Simulation summary

| formula | symmetry | case | method | remark | result | experimental value |
|---|---|---|---|---|---|---|
| LiAgCl2 | R-3m | +1.6% uniaxial strain along [1-100], other dimensions held | PBEsol | - | computed direct band gap 2.845 eV | - |
| tin monosulfide | - | freestanding sheet, in-plane εxx = εyy = +1.5% | HSE03 | - | computed direct band gap 1.786 eV | - |
| ordered Sn0.25Ge0.75 | R3m, no. 160 | - | PBEsol | - | lattice constant a 4.174 Å; unit cell dimension c 20.49 Å; mass density 5.423 g/cm3; nearest-neighbor distance averaged over all atoms 2.511 Å; shortest bond length from Sn to its first coordination sphere 2.594 Å; longest Sn bond length in the first coordination shell 2.646 Å | - |
| Mg3Bi | Pm-3m | on the lattice of Mg3Sb | rSCAN | doubtful | average vF 10.14 10⁵ m/s | - |
| rock-salt InP | Fm-3m | - | GFN1-xTB (tight binding) | without LO-TO splitting | maximum zone-center phonon frequency (no LO-TO splitting) 236 cm-1 | InP (zinc blende, F-43m): highest zone-centre phonon = 302 cm⁻¹ (confocal micro-Raman) |
| rock-salt NbC | Fm-3m | -2.4% biaxial strain in the (001) plane | PBEsol | - | V/N 11 Å³ per atom | unstrained NbC (Fm-3m): volume = 11.16 Å³/atom (diffraction) |
| Fe3Ni2 | Immm, no. 71 | - | MEAM (force field) | - | lowest zone-center optical phonon frequency (negative if imaginary) -48.62 cm-1 | - |
| Au2Y | I4/mmm, no. 139 | - | PBEsol | - | DOS within ~0.2 eV of EF 0.356 states/eV per atom; average vF 6.644 10⁵ m/s; polarization-averaged intraband plasma energy 4.882 eV; intraband plasma frequency ωp (E ∥ ab) 4.851 eV; free-carrier plasma energy in the c direction 4.945 eV; ρ0λ averaged over transport directions 15.42 10⁻¹⁶ Ω m² | - |
| Ga2Al3P4As | R3m | - | PET-MAD-S 1.6 (machine-learned potential) | - | V/N 21 Å³ per atom | - |
| ordered TiGe0.25Si1.75 | C2, no. 5 | +3.6% [001]/[010] shear strain | WC | - | DOS within ~0.4 eV of EF 0.360 states/eV per atom; strain energy Es 4.105 meV/atom; shearing stress 2.643 GPa | - |
| δ-WN | P-6m2 | +5.4% shear strain between [11-20] and [0001] | PBE | - | DOS within ~0.2 eV of EF 0.539 states/eV per atom; average vF 6.575 10⁵ m/s; strain energy Es 10.64 meV/atom; shearing stress 5.823 GPa | - |
| GaIn2O6Sc | P-6m2, no. 187 | constrained to the In2ScAlO6 lattice | HSE06 | - | computed band gap Eg 3.7 eV | - |
| ordered Zr0.25Ti0.75O2 | Cm, no. 8 | biaxial ε∥ = +1%, (010) plane | CHGNet 0.3.0 (machine-learned potential) | - | strain energy Es 1.511 meV/atom; average of the two in-plane principal stresses (tension taken as positive) 1.942 GPa | - |
| ordered SnS0.5Se0.5 | Pmm2, no. 25 | biaxial ε∥ = -1%, (001) plane | PBE | - | V/N 27 Å³ per atom | - |
| CNVW | Pmm2, no. 25 | - | PBEsol | - | V/N 9 Å³ per atom | - |
| ordered Sn0.625Si0.375 | P1, no. 1 | -2.4% biaxial (001) strain at constant perpendicular cell length | PBEsol | - | DOS within ~0.2 eV of EF 0.268 states/eV per atom; strain energy Es 11.69 meV/atom; average of the two in-plane principal stresses (tension taken as positive) -3.230 GPa | - |
| Fe5Si3 | P63/mcm | - | PBEsol | - | DOS within ~0.4 eV of EF 0.876 states/eV per atom; spin polarisation of the electronic states near the Fermi level -34.73 %; maximum site-projected spin moment 1.684 μ_B | ordered moment = 1.55 μB (D8_8 (Mn5Si3 type), for Fe, 0 K, 6g site) |
| GaAlAs2 | P3m1 | - | PBEsol | - | electron band mass 0.09 m_e | - |
| wurtzite magnesium sulfide | - | - | PBE0 | - | computed direct band gap 5.130 eV | - |
| 21R-silicon carbide | R3m, no. 160 | +1.6% biaxial (0001) strain at constant perpendicular cell length | vdW-DF-C09 | - | electron band mass 0.43 m_e | unstrained SiC (phase not stated): electron mass = 0.6 m_e |
| β-Zn2V2O7 | C2/m | at 12 GPa | HSE06 | - | computed direct band gap 3.491 eV | - |
| BiSbTe3 | - | freestanding sheet, in-plane εxx = εyy = +1.5% | HSE06@PBE | - | ionization energy 5.4 eV | - |
| Ge2MoNbSi6W2 | Pm, no. 6 | biaxial ε∥ = +2%, (001) plane | PBEsol | - | longest W bond length in the first coordination shell 2.718 Å; strain perpendicular to the (001) plane -0.758 % | - |
| CoMgTm4 | F-43m, no. 216 | - | PBE | 4f levels left out | computed lowest unoccupied minus highest occupied band energy on the Brillouin-zone sampling grid (can exceed the band gap, 0 if smaller than 0.1 eV) 0.00 eV | - |
| ordered Ge0.75Sn0.25S0.5Te0.5 | P4/mmm, no. 123 | - | PBEsol | - | computed band gap Eg 0.0 eV | - |
| AgNb | Cmmm, no. 65 | - | SCAN | - | E_form 0.2 eV per atom | - |
| Hf2ZrNb2N5 | I4mm | - | WC | - | computed band gap Eg 0.0 eV | - |
| Ca2O6TiV | P4/mmm, no. 123 | - | PET-OMat-S (machine-learned potential) | - | V/N 12 Å³ per atom | - |
| IrCo2 | Immm | +1.5% biaxial strain in the (010) plane | PBE | - | lattice constant a 2.666 Å; b-axis length 3.537 Å; unit cell dimension c 7.768 Å; mass density 14.06 g/cm3; nearest-neighbor distance averaged over all atoms 2.550 Å; shortest bond length from Co to its first coordination sphere 2.542 Å | - |
| ordered VGe0.5Sn0.5 | R3m, no. 160 | - | PBE | without LO-TO splitting | maximum zone-center phonon frequency (no LO-TO splitting) 265 cm-1 | - |
| NiAs-type titanium monoselenide | - | - | revPBE | - | V/N 18 Å³ per atom | volume = 17.06 Å³/atom (diffraction) |
| F12MnSb2 | - | freestanding sheet | r2SCAN | - | ionization energy 8.5 eV | - |